Simulation summary

CrNbF₆ (P1̄, #2)
functional: r2SCAN+U
largest atomic moment: 3.13 μB
magnetisation: 0.50 T
lead of parallel spins over the best other order: 4.3 meV per magnetic atom

CrMoBr₂Cl₄ (Fdd2, #43)
functional: r2SCAN+U+rVV10
volume: 25 Å³/atom

K₂PdSe₂ (Immm, #71)
functional: HSEsol
volume: 26 Å³/atom

LaRu₂Al₂B (P4/mmm, #123)
functional: DFT-PBE
density: 6.64 g/cm³
energy above competing phases: -43 meV/atom
cohesive energy: 5.77 eV/atom
states at Fermi level: 0.34 per eV per atom

EuAl₃B (Pm3̄m, #221)
functional: DFT-r2SCAN
volume: 18 Å³/atom

Ag₂LuBiS₄ (R3̄m, #166)
functional: r2SCAN+rVV10
energy of formation: -0.9 eV/atom

inverse spinel nickel ferrite (Imma, #74)
functional: DFT-PBE
largest atomic moment: 3.53 μB
magnetisation: 0.32 T
size of the spin polarisation at Fermi level: 1 %
measured: NiFe2O4 (inverse spinel, Fd-3m): ordered moment = 4.86 μB (for Fe, tetrahedral A site, neutron diffraction); NiFe2O4 (spinel, Fd-3m): saturation magnetisation = 0.34 T (293 K)

monoclinic nitrogen dioxide
functional: r2SCAN+D4
net moment: 0.0 μB/atom

AcNbO₄ (I4₁/a, #88)
functional: DFT-HSE06
calculated band gap: 6.0 eV

CeCrOsO₆ (P3̄1c, #163)
functional: r2SCAN+U
net moment: 0.0 μB/atom

Bi₃O₄F (P2/c, #13)
functional: DD-r2SCANH with spin-orbit coupling
excess of the least direct gap over the band gap by DD-r2SCANH: 0.25 eV

Rb₃GdF₆ (I4/m, #87)
functional: DFT-r2SCAN
remark: the magnetic order is undecided
net moment: 0.7 μB/atom

Y₃Pd₄Ga₇ (Immm, #71)
functional: DFT-r2SCAN
density: 7.78 g/cm³
energy above competing phases: 30 meV/atom
cohesive energy: 4.27 eV/atom
states at Fermi level: 0.43 per eV per atom

antiperovskite MgCo₃C
functional: DFT-r2SCAN
density: 6.62 g/cm³
energy above competing phases: 53 meV/atom
cohesive energy: 4.65 eV/atom
states at Fermi level: 0.38 per eV per atom

CaBe₂AsP (P2/m, #10)
functional: diffusion Monte Carlo on cohesion (with LDA's fixed nodes, against r2SCAN)
correction by diffusion Monte Carlo to the cohesive energy: -0.30 eV per atom

LiCu2TaSe4 (Pma2)
functional: DFT-PBE
density: 5.30 g/cm³
energy above competing phases: 60 meV/atom
cohesive energy: 4.04 eV/atom

Y₄CoNi₃Sb₄ (P4̄3m, #215)
functional: DFT-PBEsol
density: 7.26 g/cm³
states at Fermi level: 0.64 per eV per atom

K3Mg2Ti2F13 (Amm2)
functional: r2SCAN+U
density: 2.90 g/cm³
energy above competing phases: 40 meV/atom

Cs₂NaLaP₂ (Ibam, #72)
functional: DFT-HSE06
calculated band gap: 2.0 eV

mercurous sulfate (P2/c, #13)
functional: DFT-PBE
energy of formation: -0.9 eV/atom
measured: formation enthalpy = -741.7 kJ/mol (298 K)

magnesium orthosilicate (Cmc2₁, #36)
functional: DFT-r2SCAN
volume: 9 Å³/atom
measured: Mg2SiO4 (Pnma): volume = 10.34 Å³/atom (diffraction)

Tl₆SCl₄ (P4/mnc, #128)
functional: G0W0@r2SCAN (with r2SCAN's spin-orbit coupling added)
calculated least direct gap by G0W0 with spin-orbit coupling: 2.54 eV
calculated excess of the least direct gap over the band gap by G0W0 with spin-orbit coupling: 0.00 eV

NaMg₂Zn₂Sb₃ (R3̄m, #166)
functional: DFT-HSE06
calculated least direct gap: 1.37 eV

lead ferrocyanide (P3̄, #147), compare: mixture
functional: RPBE
volume in RPBE: 18.50 Å³ per atom
formation energy in RPBE: 0.212 eV per atom